Calculated properties

B1 rubidium fluoride
functional: r2SCAN
volume: 22.4 Å³ per atom
measured: volume = 22.43 Å³/atom (diffraction)

Ti2BiAlO6 (R3)
functional: SevenNet-0 (machine-learned potential)
elastic constant C44: 41.32 GPa
highest zone-centre vibration of the computed cell: 561.5 cm⁻¹

anti-CdI2-type tantalum hemicarbide, (11-20)-oriented surface, 6.2 Å slab
functional: PBE
density of states within about 0.2 eV of the Fermi level: 0.950 states/eV per atom

scheelite zirconium germanate, (001)-oriented surface, 5.3 Å slab
functional: PBE
ionization energy: 7.36 eV

OsPt4 (R-3m), neutral missing platinum atom (next to 12 Pt), 35 atoms/cell
functional: r2SCAN
mean outward shift of the defect site's first shell of neighbours: -0.048 Å
largest shift of a host atom: 0.065 Å

GaB5N5P (P3m1), neutral missing boron atom (site 2 of 5), 48 atoms/cell
functional: PBE
remark: doubtful
density of states within about 0.4 eV of the Fermi level: 0.077 states/eV per atom

ε-FeSi (P213), (001) surface, 4.4 Å film
functional: PBEsol
remark: doubtful
work function: 4.74 eV

IrCoSi2, film with its surfaces parallel to the (001) planes, ca. 9 Å thick, outermost iridium exchanged for ruthenium
functional: PBE
mean distance to the nearest neighbour: 2.339 Å
height between the outermost atoms: 7.654 Å
distance from a replaced site to the nearest atom of the rest of the film: 2.354 Å

Ge2SiN4 (P21/m)
functional: PBEsol
remark: doubtful: it includes the strain energy of another functional's geometry
formation energy: -0.58 eV per atom

double perovskite LiLa2RuO6, (010)-oriented surface, 11.6 Å slab
functional: optB88-vdW
remark: not the ground state
largest spin moment on one atom: 1.784 μB

Cd2Zn3S3Te2 (R3m), neutral missing tellurium atom (site 2 of 2), 30 atoms/cell
functional: r2SCAN+D3(BJ)-ATM
calculated widest gap near the Fermi level: 1.166 eV
calculated gap between filled and empty levels: 1.166 eV

RuCoNiGe6 (P3m1), (11-20)-oriented surface, 8.1 Å slab
functional: r2SCAN
density of states within about 0.2 eV of the Fermi level: 0.575 states/eV per atom

HfTi2WSi8 (Pm), neutral missing silicon atom (site 3 of 8), 24 atoms/cell
functional: LDA
density of states within about 0.4 eV of the Fermi level: 0.316 states/eV per atom

α-chromium, substitutional titanium, x_Ti = 6.25%
functional: PBE
density of states within about 0.4 eV of the Fermi level: 0.681 states/eV per atom

ordered Ge0.5Si0.5O2 (C2221), substitutional bismuth on the germanium site, on 1 of 4 sublattice sites
functional: PBEsol
lattice constant a: 7.081 Å
lattice constant b: 7.247 Å
lattice constant c: 7.356 Å
mean distance from the doped site to its 4 nearest neighbours: 2.107 Å
change in volume per atom: 7.516 %

Pt3Se4S2 (R3)
functional: r2SCAN+rVV10
density of states within about 0.4 eV of the Fermi level: 0.176 states/eV per atom

ZnSiCS (R3m)
functional: LDA
hole mass (harmonic mean over directions): 0.479 m_e

PbGe2C (P-6m2), (11-20)-oriented surface, 9.8 Å slab
functional: LDA
density of states within about 0.2 eV of the Fermi level: 0.259 states/eV per atom

RbZn4As3 (P4/mmm), substitutional tellurium on the arsenic site (8-fold site), on 1 of 12 sublattice sites
functional: PBEsol
calculated gap between filled and empty levels: 0.000 eV

lead iron tantalate (Fm-3m)
functional: HSE06
remark: not the ground state
calculated widest gap near the Fermi level: 2.662 eV
calculated gap between filled and empty levels: 2.662 eV
largest spin moment on one atom: 4.250 μB
measured: Pb2FeTaO6 (alloy, R3m): ordered moment = 3.08 μB (for Fe, 10 K, neutron powder diffraction)

SrCuO2 (Cmcm)
functional: LDA+U
density of states within about 0.2 eV of the Fermi level: 0.176 states/eV per atom

ordered Al0.25Ga0.75P (P-43m)
functional: optB88-vdW
energy of mixing from GaP and AlP in the F-43m structure: 2.500 meV/atom

Mo3Se5S, nanosheet
functional: PBEsol
remark: doubtful
electron affinity: 4.10 eV

Cu3Au-type Ni3Mn
functional: MACE-MPA-0 (machine-learned potential)
volume: 11.4 Å³ per atom
measured: volume = 11.60 Å³/atom (diffraction)

ordered Mg0.25Zn0.75O (P3m1), substitutional gallium on the zinc site (site 2 of 3), 1-in-12 doping, with -2% equibiaxial strain parallel to (0001)
functional: PET-OMat-S+D3(BJ) (machine-learned potential)
substitution energy: -0.07 eV

InAl2N2As (I-4m2)
functional: LDA
density of states within about 0.4 eV of the Fermi level: 0.149 states/eV per atom

PdPt3S4 (Fmmm)
functional: r2SCAN
hole mass (harmonic mean over directions): 0.484 m_e
shear modulus (Hill average): 31.89 GPa
Young's modulus (Hill average): 88.69 GPa
energy of mixing from PtS and PdS in the P42/mmc structure: -0.964 meV/atom
Poisson's ratio (Hill average): 0.391
longitudinal speed of sound in a polycrystal: 4.420 km/s

t-lanthanum niobate, neutral argon interstitial, 24 atoms/cell
functional: HSE06@PBE
calculated widest gap near the Fermi level: 5.357 eV
calculated gap between filled and empty levels: 5.357 eV
measured: undoped LaNbO4 (monoclinic fergusonite, C2/c): band gap = 4.35 eV (powder, UV-vis diffuse reflectance)

ordered Sn0.5Ge0.5 (Pmma), substitutional indium on the tin site, x_In = 6.25%
functional: LDA
density of states within about 0.4 eV of the Fermi level: 0.132 states/eV per atom

B19 TiAu (Pmma), (110)-oriented surface, 4.9 Å slab
functional: SevenNet-l3i5 (machine-learned potential)
surface energy: 0.94 J/m²

hcp Tc (P63/mmc), (10-10) surface, 4.7 Å film
functional: PBEsol
mean distance to the nearest neighbour: 2.575 Å
distance between the film's outermost nuclei: 2.886 Å
shortest distance between two atoms: 2.575 Å

Ga3P2As (P3m1)
functional: MS2
calculated widest gap near the Fermi level: 1.632 eV
calculated gap between filled and empty levels: 1.632 eV